r2SCAN meta-GGA run on hexagonal intermetallic AlCu (P-6m2), -2% uniaxial strain along [1-100] finished: cell volume per atom = 13.1 Å³/atom [observed: unstrained AlCu (C2/m): volume 14.03 Å³/atom (diffraction)]
DFT (PBE) run on cubic zinc manganese telluride (ZnMn2Te4) (Fd-3m) finished: a = 11.49 Å, D_calc = 6.002 g/cc, average nearest-neighbour interatomic distance = 2.697 Å, smallest first-neighbour distance of manganese = 2.774 Å, longest center-to-vertex distance in the Mn coordination polyhedron = 2.774 Å [observed: a = 11 Å (spinel, sample contains ZnTe and unknown impurity, X-ray diffraction)]
DFT (PBE) run on tetragonal magnesium lead phosphide (Mg2PbP2) (P-4m2) finished: cell volume per atom = 22.3 Å³/atom
DFT (PBEsol) run on IrPt3Ni4Si8 (Pm), -0.8% uniaxial strain along [100] finished: cell volume per atom = 13.3 Å³/atom
DFT-LDA run on MgSc2S4 (Fd-3m), started as I41/amd finished: cell volume per atom = 20.5 Å³/atom [observed: volume 21.43 Å³/atom (diffraction)]
PBE+U run on orthorhombic calcium manganese indium oxide (Ca3Mn2InO8) (Pmm2) finished: cell volume per atom = 12.4 Å³/atom
HSE06@PBE run on monoclinic ordered HfSnS3.5Se0.5 (Cm), +2% biaxial strain in the (001) plane, other dimensions held finished: computed band gap = 0.97 eV
MEAM (force field) run on α-cobalt metal (P6_3/mmc), +2% biaxial strain in the (0001) plane finished: strain energy = 9.612 meV per atom, half-trace of the in-plane stress tensor (compression negative) = 6.692 GPa